First-principles data

Nb3Cr2N5 [C2/m, monoclinic] was studied in r²SCAN, where its net magnetic moment equals 0.55 μB/atom.

Within PBEsol, Fe3Co2Mn [P4/mmm, tetragonal] is found to have a net magnetic moment of 1.99 μB/atom.

Within LDA (VWN), Sr2CeWS6 [P4/mmm, tetragonal] (remark: doubtful) is found to have a net magnetic moment of 0.00 μB/atom.

Within PBE, K2CuF4 [C2/m, monoclinic] (cell parameters taken from K2AgF4) is found to have a net magnetic moment of 0.14 μB/atom.

Within r²SCAN, SrNi2B2O6 [I4/mcm, tetragonal] is found to have a net magnetic moment of 0.00 μB/atom.

Within PBEsol, Fe2CoPt3Ni2 [Pmm2] (+1.5% biaxial strain in the (001) plane) (remark: doubtful) is found to have a net magnetic moment of 1.27 μB/atom.

Li3FeN2 [Ibam] was studied in RPBE, where its net magnetic moment equals 0.17 μB/atom.

MnAuZn2 [P4/mmm] was studied in PBE, where its net magnetic moment equals 0.65 μB/atom.

CaAgFeF6 [P-31c, trigonal] was studied in r²SCAN, where its net magnetic moment equals 0.56 μB/atom.

HfZr2MoO8 [P-4m2, tetragonal] was studied in r²SCAN, where its net magnetic moment equals 0.17 μB/atom.

Co2Si [P-62m, hexagonal] (under 5 GPa pressure) was studied in PBE+rVV10L, where its net magnetic moment equals 0.53 μB/atom.

Within LDA, LiMoP2O8 [P2_1/c, monoclinic] (-4.5% axial strain along [100] at fixed cross-section) is found to have a net magnetic moment of 0.08 μB/atom.

SrPbRu2O6 [I-42m] (+1% biaxial strain in the (110) plane, other dimensions held) was studied in PBEsol, where its net magnetic moment equals 0.32 μB/atom.

Within PBE, YCo5 [P6/mmm] (-1.5% biaxial strain in the (10-10) plane) is found to have a net magnetic moment of 1.16 μB/atom. In experiments on unstrained YCo5 (P6/mmm), the saturation moment per atom is 1.367 μB.

Within LDA (VWN), Fe7Pt8Ni [Cmmm] (at 4 GPa) is found to have a net magnetic moment of 1.41 μB/atom.

Within PBE, La2MnAlO6 [P4/mmm, tetragonal] is found to have a net magnetic moment of 0.38 μB/atom.